First-principles data

Formula & Symmetry & Method & Result & measured \\
\hline
β-AlF$_3$ & - & HSE06 hybrid DFT & calculated least direct gap 10.26 eV & AlF3 (R-3c): band gap 11.0 eV (approximate value) \\
tetragonal PbSbO$_2$Cl & I4mm & HSE06+D3 & calculated least direct gap 3.09 eV; calculated band gap with spin-orbit coupling 2.56 eV; density 7.43 g/cm³; energy above competing phases 62 meV/atom & PbSbO2Cl (nadorite, Cmcm): density 7.02 g/cm³ (single crystal, measured specific gravity) \\
orthorhombic Bi$_2$TiO$_5$ & Cmc2$_1$ & r2SCANh & calculated least direct gap 3.87 eV; calculated band gap with spin-orbit coupling 3.63 eV; density 7.31 g/cm³; energy above competing phases 13 meV/atom & - \\
LaSiBO5 & P31 & HSE06 hybrid DFT & calculated least direct gap 7.18 eV & - \\
orthorhombic Tl$_2$TiO$_3$ & Pnma & HSE06 hybrid DFT & calculated least direct gap 2.86 eV & - \\
orthorhombic La$_3$AlO$_6$ & Cmc2$_1$ & r2SCANh & calculated least direct gap 5.63 eV; calculated band gap with spin-orbit coupling 5.61 eV; density 5.79 g/cm³; energy above competing phases 24 meV/atom & - \\
monoclinic Hg$_3$SeS$_2$ & Cc & HSE06 hybrid DFT & calculated least direct gap 0.14 eV & - \\
TeSe3O & P1 & HSE06 hybrid DFT & calculated least direct gap 2.11 eV & - \\
BIBO (BiB$_3$O$_6$) & - & HSE06 hybrid DFT & calculated least direct gap 5.80 eV; density 4.72 g/cm³; energy above competing phases -3 meV/atom & density 5.01 g/cm³ \\
orthorhombic Cd$_2$ZnSe$_3$ & Imm2 & r2SCAN meta-GGA & calculated least direct gap 1.17 eV & Cd2ZnSe3 (alloy, P63mc): band gap 1.99 eV (295 K, photoluminescence) \\
tetragonal Ag2HgSnTe4 & I-4 & HSEsol & calculated least direct gap 0.49 eV; density 6.63 g/cm³; energy above competing phases -15 meV/atom & - \\
CuPt-ordered Ga$_{0.5}$Al$_{0.5}$As & R3m & r2SCANh & calculated least direct gap 1.86 eV; calculated band gap with spin-orbit coupling 1.75 eV; density 4.51 g/cm³; energy above competing phases 4 meV/atom & - \\